First-principles data

Calculations on an Al substitutional in diamond cubic Si (No. 227) (1/54 substitution) with WC (remark: doubtful: it includes the strain energy of another functional's geometry) yield a substitution energy E_sub of 0.97 eV.
With PET-MAD-S 1.6 (machine-learned potential), we obtain for P-site As in Mo₄BCP₂ (No. 164) (1/8 substitution) a substitution energy E_sub of 0.79 eV.
With LAK, we obtain for the (010) surface plane of BiSbSeTe₂ (No. 8) (slab thickness = 8.5 Å) an ionization energy of 4.76 eV.
With PBE, we obtain for ordered Na₀.₅Li₀.₅GaTe₂ (No. 82) a CBM effective mass of 0.23 m₀.
With r2SCAN, we obtain for the (001) surface plane of Te (No. 221) (slab thickness = 9.6 Å) a work function Φ of 4.55 eV. Experimentally, Te (P3121) has a work function of 4.98 eV.
Calculations on the (001) surface plane of NaCl-type TlBr (slab thickness = 13.5 Å) with optB88-vdW yield a specific surface energy of 0.19 J/m^2.
Calculations on D022 NbAl₃ with LDA (VWN) yield a D(E) averaged from about 0.4 eV below to about 0.4 eV above E_F of 0.158 states/eV per atom.
With PBEsol, we obtain for the (10-11) surface of Co2Ni2Cu (R-3m) (8.5 Å film) a D(E) averaged from about 0.2 eV below to about 0.2 eV above E_F of 1.190 states/eV per atom, a spin polarization around the Fermi energy of -71.44 % and a maximum spin magnetic moment on a single atom of 1.812 μB.
Calculations on CoNiAl₅ (No. 8) with PBEsol yield a formation energy from the elements of -0.21 eV atom⁻¹.
Calculations on Zr2N2S (P63/mmc) with PBEsol yield a calculated largest energy gap near the Fermi level of 0.537 eV and a calculated ε(lowest unoccupied) − ε(highest occupied) of 0.537 eV. In experiments on Zr2N2S (P63/mmc), the optical gap is 2.9 eV (film, nanostructure, 99 nm, ellipsometry).
With vdW-DF2, we obtain for SiP₂ (No. 55) a calculated VBM–CBM gap of 0.91 eV. As measured, it has an optical gap of 1.89 eV (300 K, optical absorption).
Calculations on the (10-10) surface of K2GeF6 (P-3m1) (9.7 Å film) with HSE06@PBE yield a calculated VBM–CBM gap of 8.31 eV.
Calculations on a neutral Mg vacancy defect in ordered Mg₀.₅Zn₀.₅O (No. 12) (supercell of 48 atoms) with HSE06+D3(BJ) (remark: doubtful) yield a net magnetic moment of the simulation cell (spin only) of 2 μB.
With PBEsol, we obtain for the (110) surface plane of chalcopyrite CuGaSe₂ (slab thickness = 7.9 Å) a mean NN distance of 2.362 Å, a distance between the top and bottom atomic planes of the slab of 6.671 Å and a minimum distance between any two atoms of 2.309 Å.
Calculations on Sr₂GaSbO₆ (No. 87) with r²SCAN+D3(BJ) yield a calculated VBM–CBM gap of 2.25 eV. Measurements on it find a band gap of 3.83 eV (B-site ordered tetragonal double perovskite, powder, 300 K, diffuse reflectance).
With r2SCAN, we obtain for neutral Ga on the As site in zinc blende GaAs (supercell of 32 atoms) (remark: doubtful: the moment doesn't fit the electron count, so bands are partly filled on this k-mesh) a net magnetic moment of the simulation cell (spin only) of 0.887 μB and a maximum spin magnetic moment on a single atom of 0.133 μB.